First-principles data

In2SeS (space group R3m), sheet, 4 layers | PBE+D3 | calculated Eg 0.69 eV
MgO3Si, film, in (100) orientation,, film thickness ~12 Å, plane indexed on the ordered lattice, S replacing the outermost O atoms | vdW-DF-C09 | ionization potential (IP) 5.91 eV
GaSb-I | PET-OMat-S+D3(BJ) (machine-learned potential) | mean atomic volume 28.8 A^3/atom
Cl2KTl (space group No. 164) | PET-OMAD-S (machine-learned potential) | formation enthalpy -1.45 eV per atom
Cd3SSe2Te2Zn2 (space group No. 8) | GLLB-SC | effective mass of electrons 0.10 m_0
HfZr2CN2 (space group P3m1), S substituting for N (next to 3 Hf and 3 Zr), 12.5% S | DFT (PBEsol) | density of states N(E) averaged over approximately EF ± 0.4 eV 0.277 states/eV per atom
MgPbSSe (space group No. 8) | DFT (PBEsol) | calculated Eg 0.71 eV
zinc-blende GaN (space group F-43m) | PET-OMat-S (machine-learned potential) | polycrystalline shear modulus in the Voigt-Reuss-Hill approximation 106.0 GPa | Young's modulus (Voigt–Reuss–Hill average) 262.0 GPa | elastic constant C11 252.9 GPa | elastic constant C12 121.8 GPa | elastic constant C44 146.2 GPa | Hill-averaged Poisson ratio 0.236; vs experimental value: C11 285 GPa (4.7 K, picosecond acoustics); GaN (F-43m): Young's modulus 293 GPa (film, Berkovich nanoindentation), C12 149 GPa (film, 515 nm, 295 K, surface Brillouin scattering), C44 157.7 GPa (film, 515 nm, 295 K, surface Brillouin scattering); GaN (P63mc): shear modulus 118 GPa, Poisson's ratio 0.18 (single crystal, 298 K)
CdI2, substitutional Tl impurity at the Cd site in a sheet, sublattice concentration 1/12 | DFT (PBE) | total spin moment per cell 1 μB | largest on-site spin moment 0.209 μB
MoN2W (space group No. 156) | PET-MAD-S 1.6 (machine-learned potential) | K0 295 GPa
Hf3N4O6Ti3 (space group No. 38), neutral Hf-on-Ti antisite defect (next to 2 N and 4 O), vs. pure elements, 48 atoms/cell | DFT-LDA | defect formation energy -0.89 eV
Mo2Se3Te (space group No. 164), substitutional Br impurity at the Te site, sublattice concentration 1/6 | PBE+D3(BJ) | calculated energy gap between occupied and unoccupied states 0.000 eV
As3Ga4In4PSb4 (space group No. 156) | DFT (PBE) | energy of mixing ΔE_mix (reference states: GaInAsSb and GaInPSb, both in space group P3m1) 0.231 meV per atom
FeCo2 (space group P-6m2), (11-20) surface, 4.9 Å film | PET-OMat-S (machine-learned potential) | γ_surf 2.42 J m-2
BaP2Ru2 (space group No. 139) | MACE-MPA-0 (machine-learned potential) | formation enthalpy -0.95 eV per atom
Ge3O16SiSn4 (space group No. 71) | rigid-ion Morse (force field) | K0 250 GPa
GaY2N3 (space group P3m1) | HSE06@PBE | calculated max. energy gap near EF 2.036 eV | calculated energy gap between occupied and unoccupied states 2.036 eV
BiIO2Sr (space group No. 63) | r2SCAN meta-GGA | unit-cell edge length a 5.906 Å | lattice parameter b 13.70 Å | lattice constant c 5.765 Å | mass per unit volume 6.487 g/cc | average nearest-neighbour interatomic distance 2.541 Å | minimum atomic pair distance r_min 2.219 Å; vs experimental value: a = 5.872, b = 13.534, c = 5.736 Å (diffraction, on the paper's own axes)
SiTi, film, in (010) orientation,, ca. 7 Å thick | r2SCAN meta-GGA | density of states N(E) averaged over approximately EF ± 0.2 eV 0.600 states/eV per atom
SeSn2Te (space group No. 11), nanosheet, 2 monolayers | rev-vdW-DF2 | E_vac − E_CBM 3.71 eV
CsHgI6PdRb (space group No. 119) | r2SCAN+SOC (remark: doubtful: it includes the strain energy of another functional's geometry) | formation enthalpy -1.04 eV per atom
Al3Co(110) surface (space group No. 123), 5.8 Å thick | DFT (PBE) | γ_surf 1.62 J m-2
Se2V (space group No. 164), nanosheet, 4 monolayers | PBE+D3(BJ) (remark: not the ground state) | density of states N(E) averaged over approximately EF ± 0.2 eV 0.683 states/eV per atom | DOS spin polarization near EF -1.95 % | largest on-site spin moment 0.351 μB
WSSe (space group P-3m1), sheet, 4 layers | PBE+D3(BJ) | E_vac − E_CBM 3.59 eV
As2Ga5N2P (space group No. 8) | PET-OMat-S (machine-learned potential) | formation enthalpy -0.23 eV per atom
BrINbO (space group No. 5), nanosheet, 1L | HSE06@PBE | E_vac − E_CBM 4.19 eV
CuO2Zn (space group No. 115), (001) biaxial strain, ε∥ = +1% | DFT-LDA | density of states N(E) averaged over approximately EF ± 0.4 eV 0.588 states/eV per atom
InAl4GaN6 (space group Cm) | DFT (PBEsol) | effective mass of electrons 0.26 m_0
Cd6S3SeTe2 (space group No. 156) | PBE0 | calculated max. energy gap near EF 1.503 eV | calculated energy gap between occupied and unoccupied states 1.503 eV
Al2AsGa2P3 (space group No. 38) | MS2 | mean atomic volume 20.9 A^3/atom
Ag3Cu3AlSn (space group Pm), neutral Al vacancy, 32-atom cell | r2SCAN meta-GGA | density of states N(E) averaged over approximately EF ± 0.4 eV 0.282 states/eV per atom
Ge2HfO8Sn (space group No. 82) | r2SCAN meta-GGA | mean atomic volume 10.3 A^3/atom